DFT results

Ca2Ru2O7 (I41/amd), phosphorus substitutional on oxygen (P_O) (next to 2 Ru), 1 of 28 replaced by LDA (remark: doubtful: it includes the strain energy of another functional's geometry) => substitution energy 4.9 eV
Ir3Rh, (111) film, about 9 Å thick, with Fe for the outermost Rh by GGA-PBEsol (remark: doubtful) => net magnetic moment 0.3 μB per atom
rubidium calcium chloride (RbCaCl3) (P4/mbm), (101) surface plane, thickness t = 4.4 Å by r²SCAN => surface energy 0.2 J/m²
CoTeBr (C2/m), neutral cobalt-on-tellurium antisite defect (Co_Te), 36-atom supercell, referenced to the pure elements by vdW-DF (remark: doubtful: it includes the strain energy of another functional's geometry) => formation energy 1.9 eV
PdNb2TeSe5 (Cm) by HISS => density of states within about 0.4 eV of the Fermi level 0.112 states/eV per atom
Ni2AgCuIn2 (P3m1), (11-20) surface plane, thickness t = 6.5 Å by r²SCAN => density of states within about 0.2 eV of the Fermi level 0.578 states/eV per atom
baddeleyite (zirconium oxide), tungsten substitutional on zirconium (W_Zr), 1 of 8 replaced by HSE => computed widest gap near the Fermi level 2.595 eV, computed gap between filled and empty levels 2.253 eV, net spin moment of the cell 2 μB [experiment: undoped ZrO2 (P21/c): band gap 5.5 eV]
Fe4RhPd4 (I4/mmm), neutral palladium vacancy (V_Pd), 27-atom supercell, referenced to the pure elements by MACE-MPA-0 (machine-learned potential) => formation energy 1.7 eV
RbKAlF5 (Pmmm), strontium substitutional on potassium (Sr_K), 1 of 4 replaced by GAM (remark: doubtful: it includes the strain energy of another functional's geometry) => substitution energy 0.9 eV
Zr2PtGe2 (P4/mbm), (100) surface plane, thickness t = 6.5 Å by GGA-PBEsol => computed smallest direct gap 0.210 eV
Ba5Bi2O2 (C2/m), (010) surface, 11.1 Å film by r²SCAN => ionization potential 2.3 eV
MnAu8Cu2, (110) film, about 8 Å thick (on the ordered crystal's own axes), with Pd for the outermost Au by HSE => density of states within about 0.2 eV of the Fermi level 0.212 states/eV per atom
B2 PdCu (Pm-3m), platinum substitutional on palladium (Pt_Pd), 1 of 16 replaced by GGA-PBEsol => density of states within about 0.4 eV of the Fermi level 1.124 states/eV per atom
Ba2Mg3Al (R-3m), neutral Mg vacancy, 24-atom cell by r²SCAN => density of states within about 0.4 eV of the Fermi level 0.768 states/eV per atom
ordered CdS0.4Se0.6 (Imm2), (100) surface plane, thickness t = 6.3 Å by r²SCAN => surface energy 0.4 J/m²
chalcopyrite CuInS2 (I-42d), Sr substituting for In, 1 in 8 by SevenNet-l3i5 (machine-learned potential) => substitution energy -1.9 eV
Zr2Ga (P63/mmc), (10-10) surface, 4.2 Å film by LDA (remark: doubtful: it includes the strain energy of another functional's geometry) => surface energy 2.2 J/m²
Sr2AsI (R-3m) by r2SCANh => computed widest gap near the Fermi level 2.316 eV, computed gap between filled and empty levels 2.316 eV
Zr3Ti2Sb3 (P63/mcm), W substituting for Ti, 1 in 8 by r2SCAN+rVV10 => substitution energy 2.2 eV
Na2Li3SbO5 (Cm) by r²SCAN => energy of mixing from Li5SbO5 and Na5SbO5 in the C2/m structure 59.10 meV/atom
FePd2Pt2 (Cm) by HSE => formation energy -0.3 eV per atom
CaAuZn3 (I4mm), (100) surface plane, thickness t = 8.1 Å by r2SCAN+SOC (remark: doubtful: it includes the strain energy of another functional's geometry) => surface energy 1.0 J/m²
Mg4Ga2N (I41/amd) by revTPSS => density of states within about 0.4 eV of the Fermi level 0.161 states/eV per atom
Ba3RhC3N3 (P63/m), (0001) surface plane, thickness t = 11.5 Å by HSE => electron affinity 1.7 eV